compound	space group	case	theory	remark	atomic volume [Å3/atom]	expt.
FeSi-type RuSi	P213	-	DFT (PBE)	-	13.3	-
ordered GeS₀.₅Te₀.₅	Cm	-	DFT (PBEsol)	-	22.7	-
Ge₃Si₁₁	Imm2	at 1.5 GPa	DFT (PBE)	-	20.7	-
La₃FeAl₂O₉	Cmmm	-	MACE-MPA-0 (machine-learned potential)	-	11.5	-
ordered Si₀.₅Sn₀.₅	Cm	+2% biaxial strain in the (001) plane	revTPSS	-	21.2	-
Ge3Si5	Cmm2	-0.8% uniaxial strain along [010]	MACE-MPA-0 (machine-learned potential)	-	21.3	-
RuCoSi₂	P2₁	-	DFT (PBEsol)	-	11.9	-
Si₃CSn₂	P3m1	+4.5% biaxial strain in the (0001) plane	DFT-LDA	-	21.4	-
Mg3Zn3S5Se	P3m1	-2.25% uniaxial strain along [11-20]	PET-MAD-S 1.6 (machine-learned potential)	-	21.4	-
MnS	P6₃/mmc	-	DFT (PBEsol)	not the ground state	12.4	MnS (F-43m): volume 21.95 Å³/atom (diffraction)
rock-salt LaSe	-	at 3 GPa	DFT (PBEsol)	-	26.3	LaSe (Fm-3m) at ambient pressure: volume 27.65 Å³/atom (diffraction)
RuIr₂Co	C2/m	+0.8% biaxial strain in the (001) plane	MACE-MPA-0 (machine-learned potential)	-	13.7	-
ScRh₃Co₃P₄	Pm	-1.2% uniaxial strain along [010]	PET-OMat-S (machine-learned potential)	-	12.8	-
Mg₂TiGeO₆	R3	-0.5% biaxial strain in the (0001) plane	MACE-MPA-0 (machine-learned potential)	-	10.3	-
SnGeSi₁₂	R3m	-0.75% biaxial strain in the (0001) plane	GFN1-xTB (tight binding)	-	22.5	-
BaGdAuAl₃	Fddd	-	PBE+U	-	25.4	-